Computed values

ordered Sr0.75Ca0.25S (space group Cmmm) / HSE06 / calculated lowest direct bandgap: 3.43 eV
Sr2SF2 (space group P-3m1), (01-12)-oriented surface / r2SCAN / surface energy per unit area: 0.54 J/m^2
Li3SbSe4 (space group I-42m) / derived from r2SCAN and from the RPA on the volume (on r2SCAN's orbitals) / decrease in size with the random phase approximation: 2.2 %
Cs2B6H6 (space group Fm-3m) / HSE06 / calculated lowest direct bandgap: 5.34 eV
CoAs2O6 (space group P-31m) / HSE06 / magnetic moment per atom: 0.00 μB per atom
HfSc (space group P-6m2) / r2SCAN / enthalpy of formation: 0.04 eV atom⁻¹
RhCaBa2 (space group Immm) / r2SCAN / mass density: 4.00 g cm⁻³ / ΔE vs. competing phases: 18 meV atom⁻¹ / crystal binding energy relative to isolated atoms: 3.14 eV atom⁻¹ / density of states at the Fermi level: 0.71 per eV per atom
Mg3ZnTe4 (space group P-43m) / r2SCAN+rVV10 / magnetic moment per atom: 0.00 μB per atom
IrSr2O4 (space group I4/mmm) / r2SCAN (remark: the magnetic order is undecided) / highest magnetic moment on any atom: 0.42 μB / net magnetization: 0.11 T / absolute value of the spin polarization at EF: 64 % / magnetic energy difference ΔE = E_other − EFM (lowest-energy other order): 0.0 meV per magnetic atom [measured: IrSr2O4 (I41/acd): saturation moment per atom = 0.0071 μB (polycrystal, 5 K, weak ferromagnet, moment at 70 kOe, vibrating sample magnetometer); IrSr2O4 (tetragonal layered perovskite, I41/acd): ordered moment = 0.36 μB (single crystal, for Ir, single-crystal neutron scattering)]
Co2ZnO5 (space group C2/m) / PBEsol / enthalpy of formation: -1.01 eV atom⁻¹
TiFe (space group Pm-3m) / the RPA on formation and cohesion (on r2SCAN's orbitals) (remark: from hcp Ti) / RPA formation energy: -0.35 eV atom⁻¹ [measured: formation enthalpy = -45 kJ/mol (298 K, solution calorimetry in liquid Al)]
MgCsI3 (space group P6_3/mmc), (30-31)-oriented surface / r2SCAN+rVV10 / surface energy per unit area: 0.19 J/m^2
BeTa2 (space group I4/mcm), (3 1 2)-oriented surface / r2SCAN / vacuum work function: 4.31 eV
NbV2O6 (space group P1) / r2SCAN+U / mass density: 4.69 g cm⁻³ / ΔE vs. competing phases: 67 meV atom⁻¹
VAgRb2Se4 (space group Fddd) / r2SCAN+rVV10 / calculated electronic band gap: 1.26 eV
AuMn7N2 (space group P4/mmm) / r2SCAN / magnetic moment per atom: 1.69 μB per atom